Simulation summary

Crystal & Symmetry & Case & expt. & Theory & Remark & Result \\
\hline
rhombohedral InGaO3 & R-3 & under biaxial strain of -1.2% in the (0001) plane & unstrained InGaO3 (P63/mmc): volume 11.42 Å³/atom (diffraction) & PBEsol & - & volume 11.0 Å³/atom \\
monoclinic SnC2O6 & C2 & +1.5% shear deformation between [001] and [010] & - & PBEsol & - & hole mass (harmonic mean over directions) 2.071 m_e; energy relative to the unstrained cell 0.105 meV/atom; shear stress 0.218 GPa \\
L12 NbRu3 & Pm-3m & - & - & rVV10 & - & volume 15.1 Å³/atom \\
RuTl2 & I41/amd & - & - & PBE & - & energy of formation 0.53 eV/atom \\
tetragonal ScNbS4 & I-4m2 & external pressure of 3 GPa & - & MACE-MPA-0 (machine-learned potential) & - & volume 21.1 Å³/atom \\
monoclinic In2GaPAs2 & Cm & under biaxial strain of +2% in the (001) plane & - & r2SCAN+D4 & - & energy relative to the unstrained cell 7.106 meV/atom; mean in-plane stress, positive in tension 2.209 GPa \\
CsCl-type caesium bromide & Pm-3m & - & Poisson's ratio 0.262 (CsCl type, single crystal, 298 K, Hill average of single-crystal constants, ultrasonic pulse), longitudinal speed of sound 2.464 km/s (CsCl structure, polycrystal, derived from elastic constants and density, VRH average), transverse speed of sound 1.413 km/s (CsCl type, single crystal, 286 K, Hill average of single-crystal constants, ultrasonic pulse), Debye temperature 136.7 K (CsCl type, single crystal, 298 K, from elastic constants, Hill average of single-crystal constants, ultrasonic pulse) & PBE & - & Poisson's ratio (Hill average) 0.273; longitudinal speed of sound in a polycrystal 2.242 km/s; transverse speed of sound in a polycrystal 1.254 km/s; elastic Debye temperature 119.3 K \\
rhombohedral Ti2NO & R-3m & - & - & SevenNet-0 (machine-learned potential) & - & volume 9.6 Å³/atom \\
monoclinic Pd2InSb & P2_1 & fixed Ni2InSb cell & - & PBE & - & density of states within about 0.2 eV of the Fermi level 0.277 states/eV per atom \\
CoNiGeSi & P21 & - & - & optB86b-vdW & - & theoretical band gap 0.00 eV \\
ScB3N4 & Imm2 & - & - & LDA & - & density of states within about 0.2 eV of the Fermi level 0.192 states/eV per atom \\
orthorhombic Hf4CN3 & Cmmm & - & - & PET-OMat-S (machine-learned potential) & - & volume 11.9 Å³/atom \\
WSe3 & Pm-3m & - & - & PBE & - & density 5.768 g/cm³; mean distance to the nearest neighbour 2.474 Å; lattice constant a 4.948 Å; mean distance from the Se site to its 2 nearest neighbours 2.474 Å \\
tetragonal YScPb & I4/mmm & - & - & PBE & - & volume 27.5 Å³/atom \\
10H-zinc(II) sulfide & P6_3mc & +4.5% axial strain in the [0001] direction & unstrained ZnS (cubic, F-43m): band gap 3.68 eV (298 K) & HSE06@PBE & - & theoretical smallest direct gap 2.879 eV \\
tetragonal tungsten digermanide (WGe2) & I4/mmm & - & - & PET-OMAD-S (machine-learned potential) & - & lowest optical phonon at the zone centre (negative if imaginary) 167.1 cm⁻¹ \\
trigonal GeSc4Te7 & P-3m1 & under biaxial strain of -1.6% in the (0001) plane & - & rev-vdW-DF2 & doubtful: the gap is so narrow that the bands may be inverted & mean electron mass 0.53 m_e \\
cubic Ba2ZrTiO6 & Fm-3m & under biaxial strain of -2% in the (001) plane & - & r²SCAN & - & energy relative to the unstrained cell 12.91 meV/atom; mean in-plane stress, positive in tension -7.848 GPa \\
monoclinic Mo4S3Se4Te & Cm & uniaxially strained by +1.6% along [010], zero transverse strain & - & r2SCAN+D3(BJ) & - & mean electron mass 0.65 m_e \\
trigonal Mg2PI & P3m1 & fixed Mg2PBr cell & - & GW (G0W0 from PBE) & - & theoretical band gap 3.22 eV \\
monoclinic Pt3NiGe2Si2 & Pm & under biaxial strain of +1.6% in the (010) plane & - & PBE & - & density of states within about 0.2 eV of the Fermi level 0.310 states/eV per atom; energy relative to the unstrained cell 4.175 meV/atom; mean in-plane stress, positive in tension 2.693 GPa \\
monoclinic In4ISe2S & Cm & external pressure of 1 GPa & - & rev-vdW-DF2 & - & volume 28.2 Å³/atom \\
tetragonal Pb2HfNbO6 & P4/mmm & P4/mmm configuration, 67% heteroatomic pairs & - & optB88-vdW & doubtful: it includes the strain energy of another functional's geometry & energy relative to the Fm-3m order -1.856 meV/atom \\
NbSSe & - & atomically thin sheet & - & SevenNet-0 (machine-learned potential) & - & lowest optical phonon at the zone centre (negative if imaginary) 132.8 cm⁻¹ \\